MgPb2SnSe4 [C2/m] by PBEsol (remark: doubtful: the gap is so narrow that the bands may be inverted) => electron effective mass 0.20 m₀
BiMgCa2As [Cmc21, orthorhombic] by r²SCAN => density 4.631 g/cc, mean nearest-neighbour distance 2.898 Å, a-axis length 4.522 Å, b-axis lattice constant 17.40 Å, unit-cell parameter c 7.079 Å, average nearest-neighbor distance at the 6-coordinate Bi site 3.121 Å
Pd4W [I4/m, tetragonal], keeping the WNi4 lattice by r²SCAN => basal-plane resistivity due to electron-phonon scattering at 300 K 9.955 μΩ cm, c-axis electron-phonon resistivity at 300 K 8.978 μΩ cm, electron-phonon interaction constant lambda 0.239, electron mean free path at 300 K 11.72 nm
ZnMgS2 [I41/amd, tetragonal], keeping the MgCdS2 lattice by r²SCAN (remark: doubtful) => mean nearest-neighbour distance 2.626 Å
TcKRb2O4 [I-4, tetragonal] by revPBE0 => calculated band gap 2.91 eV
Ir [Cmcm, orthorhombic] by TM => volume per atom 14.1 Å³ per atom; vs observed: Ir (Fm-3m): volume 14.15 Å³/atom (diffraction)
Cd3ZnSe3Te [P3m1] by PET-MAD-S 1.6 (machine-learned potential) => elastic modulus C44 12.47 GPa, Poisson's ratio (Voigt–Reuss–Hill average) 0.346, longitudinal acoustic velocity (polycrystalline average) 3.530 km s⁻¹, aggregate shear-wave velocity VS 1.715 km s⁻¹, elastic Debye temperature θD 187.2 K
Cd3BeTe4 [I-42m, tetragonal] by PBEsol (remark: doubtful) => orientationally averaged electronic relative permittivity εr,∞ 8.618, n∞ (orientational average) 2.936
rocksalt SnTe [Fm-3m, cubic], -1.5% [001] uniaxial strain by HISS => calculated band gap 0.28 eV; vs observed: unstrained SnTe (Fm-3m): band gap 0.3 eV (0 K)
Au4Ge4Bi3Sb [P3m1] by rev-vdW-DF2 (remark: doubtful: it includes the strain energy of another functional's geometry) => heat of formation 0.06 eV/atom
Zn2Mg2STe3 [Pmm2, orthorhombic], +1% [100] uniaxial strain by PBEsol => frequency of the lowest Γ-point optical mode (negative values denote imaginary frequencies) 44.54 1/cm
AuTa [Pmmn, orthorhombic] by r²SCAN => heat of formation -0.11 eV/atom